PET-OMat-S (machine-learned potential) run on Rh5B4 [P63/mmc], at 4 GPa finished: average volume per atom = 10.8 Å³ per atom [lab value: Rh5B4 (P63/mmc) at ambient pressure: volume 10.72 Å³/atom (diffraction)]
WC run on MoSiC2 [P3m1], +1% equibiaxial strain in (10-10) finished: mean Fermi speed = 3.458 10⁵ m/s
PBE run on hexagonal WN [P-6m2] finished: crystallographic density Dx = 15.87 g/cm^3, average nearest-neighbor distance = 2.203 Å, length of lattice vector a = 2.866 Å, c-axis lattice parameter = 2.909 Å, ⟨dNN⟩ (N site, 6-fold coordination) = 2.203 Å [lab value: density 15940 kg/m³ (hexagonal), a = 2.893, c = 2.826 Å (simple hexagonal, 298 K)]
HSE06@PBE run on WSO6 [P4mm] finished: calculated band gap = 3.13 eV